{"compound": "ordered PdGe0.5Si0.5", "space_group": "Pmn21, no. 31", "system": "-3% biaxial strain in the (010) plane, other dimensions held", "method": "DFT-PBEsol", "mean density of states in a window of roughly ±0.2 eV centred on EF [states/eV per atom]": 0.227, "E_strain [meV/atom]": 32.92, "mean in-plane stress (negative in compression) [GPa]": -12.38}
{"compound": "Ba2LaTaO6", "space_group": "Pmm2, no. 25", "system": "at 2 GPa", "method": "DFT-r2SCAN", "V/N [Å³/atom]": 17.5}
{"compound": "CaCd2ZnO4", "space_group": "Pm, no. 6", "method": "DFT (LDA)", "calculated direct band gap [eV]": 0.729}
{"compound": "Fe3O4", "space_group": "Fd-3m, no. 227", "system": "+1.6% biaxial strain in the (110) plane", "method": "PET-OMat-S (machine-learned potential)", "remark": "not the ground state", "V/N [Å³/atom]": 11.6, "measured": "unstrained Fe3O4 (Fd-3m): volume = 10.60 Å³/atom (298 K, diffraction)"}
{"compound": "Au2Ag3In3", "space_group": "Pmm2, no. 25", "system": "-4.5% uniaxial strain along [100], other dimensions held", "method": "DFT-PBEsol", "⟨dNN⟩ [Å]": 2.865, "shortest In–neighbor distance in the first coordination shell [Å]": 2.848, "distance from In to its farthest first-shell neighbor [Å]": 3.090}
{"compound": "ordered W0.5Mo0.5S1.5Se0.5", "space_group": "P3m1, no. 156", "system": "-0.5% biaxial strain in the (0001) plane", "method": "PBE+D3(BJ)", "lattice parameter along the a axis [Å]": 3.165, "c lattice constant [Å]": 12.29, "ρ_calc [g/cc]": 7.083, "⟨dNN⟩ [Å]": 2.422, "shortest S–neighbor distance in the first coordination shell [Å]": 2.393, "distance from S to its farthest first-shell neighbor [Å]": 2.410}
{"compound": "PdSb", "space_group": "P63/mmc", "system": "started as wurtzite", "method": "LAK", "V/N [Å³/atom]": 26.7}
{"compound": "FeCo3S8", "space_group": "R-3, no. 148", "system": "-2% biaxial strain in the (0001) plane", "method": "PET-OMat-S (machine-learned potential)", "E_strain [meV/atom]": 9.612, "mean in-plane stress (negative in compression) [GPa]": -5.818}